First-principles data

r2SCAN gives B3PAsSb (P3m1) (+1.6% uniaxial strain along [0001]) an atomic volume of 14.6 Å³/atom. MACE-MPA-0 (machine-learned potential) predicts that Sc2MnNi2Sn (P-3m1) has a lowest zone-centre optic mode frequency (negative when imaginary) of 88.50 1/cm. LDA (VWN) predicts that RuCuAl (P4/nmm) (fixed FeCuAl cell) has an electronic DOS in a window of about ±0.2 eV centered on the Fermi energy of 0.765 states/eV per atom. MACE-MPA-0+D3(BJ) (machine-learned potential) gives KCl3 (R-3m) a formation energy of -1.22 eV atom⁻¹. vdW-DF-C09 predicts that Ca4Zr3O10 (I4/mmm) has a calculated smallest valence-to-conduction band gap at the same k-point of 3.366 eV. optB88-vdW gives sinoite (Si2N2O) (under +3.38% shear between [001] and [100]) a calculated E_g of 5.00 eV. PBEsol gives Cd3ZnS2Te2 (P3m1) a K_0 of 51 GPa. rSCAN predicts that HgZnPb2As4 (I-4) has an electronic DOS in a window of about ±0.2 eV centered on the Fermi energy of 0.071 states/eV per atom. r2SCAN gives YAgSe2 (P-42_1m) a CBM effective mass of 0.39 m₀. PBEsol gives MgGeSe2 (R-3m) a density ρ of 4.979 g/cm³, an avg. NN distance r_NN of 2.756 angstrom, a lattice constant a of 3.926 angstrom, a unit-cell parameter c of 19.11 angstrom and an average distance from the Se site to its 6 nearest neighbors of 2.770 angstrom. evGW0@PBEsol gives In2O3 (R-3) a calculated smallest valence-to-conduction band gap at the same k-point of 2.505 eV. As measured, In2O3 (cubic, Ia-3) has a band gap of 2.8 eV. r2SCAN predicts that Sc2S2Te (Immm) has a formation energy of -1.94 eV atom⁻¹. SOGGA predicts that GaB3N2Sb2 (Imm2) (remark: doubtful: it includes the strain energy of another functional's geometry) has a formation energy of 0.43 eV atom⁻¹. optB86b-vdW predicts that Rh2In2Sn (P-3m1) has an electronic DOS in a window of about ±0.2 eV centered on the Fermi energy of 0.454 states/eV per atom. PBEsol gives chalcopyrite AgGaS2 (I-42d) (-1.5% biaxial strain in the (001) plane) an atomic volume of 20.8 Å³/atom. When unstrained AgGaS2 (I-42d) is measured, the volume is 21.15 Å³/atom (diffraction). r2SCAN gives In6P5As (C222) a harmonic mean of the directional hole effective masses of 0.144 m₀. MACE-MPA-0 (machine-learned potential) predicts that CdGa2PbAs4 (I-42m) has an atomic volume of 27.3 Å³/atom. WC gives SrCdZn (P4/nmm) an electronic DOS in a window of about ±0.2 eV centered on the Fermi energy of 0.671 states/eV per atom. r2SCAN gives NaBaAgHfSe4 (I-4) (remark: without LO-TO splitting) a highest Γ-point phonon frequency of 234 1/cm. HSE06 gives TaWMo (Amm2) a calculated E_g of 0.00 eV. r2SCAN+rVV10 predicts that LaRuIrB2 (I-4m2) has a calculated E_g of 0.00 eV. PBEsol predicts that In3PSb2 (P3m1) has an atomic volume of 31.4 Å³/atom. r2SCAN predicts that Y2Au3Zn (R-3m) has an electronic DOS in a window of about ±0.2 eV centered on the Fermi energy of 0.605 states/eV per atom, an unscreened plasma energy averaged over polarisation directions of 4.989 eV, an ω_p (basal plane) of 4.823 eV, a c-axis Drude plasma frequency of 5.304 eV, an orientationally averaged ρλ figure of merit of 11.57 10⁻¹⁶ Ω m² and a bulk resistivity × MFP, basal plane of 11.97 10⁻¹⁶ Ω m². r2SCAN predicts that MgHg2Te3 (Cmc2_1) (remark: without LO-TO splitting) has a highest Γ-point phonon frequency of 248 1/cm. PBEsol gives LaMnSbO6 (P312) (-1% biaxial strain in the (10-10) plane) a magnetic moment of 0.33 μB per atom. HSE06 gives Ba2NiLi (R3m) an electronic DOS in a window of about ±0.2 eV centered on the Fermi energy of 0.925 states/eV per atom and a mean magnitude of the group velocity on the Fermi surface of 2.831 10⁵ m/s. PET-MAD-S 1.6 (machine-learned potential) predicts that LiAlTe2 (I4/mcm) (remark: without LO-TO splitting) has a highest Γ-point phonon frequency of 353 1/cm. AM05 predicts that Pd5Ni (P4/mmm) has a magnetic moment of 0.34 μB per atom. revM11 gives La2NbAsO8 (I-4m2) (+1% isotropic strain within the (100) plane) a calculated smallest valence-to-conduction band gap at the same k-point of 11.66 eV. OFR2 gives PtTe (R-3m) an electronic DOS in a window of about ±0.2 eV centered on the Fermi energy of 0.470 states/eV per atom and a mean magnitude of the group velocity on the Fermi surface of 7.812 10⁵ m/s. HSE06 gives L21 FeCo2Ga an atomic volume of 12.2 Å³/atom. Experimentally, it has a volume of 11.80 Å³/atom (diffraction). r2SCAN+D3(BJ) gives CaAu2Te2 (P-3m1) (fixed SrAu2Te2 cell) a calculated E_g of 0.00 eV.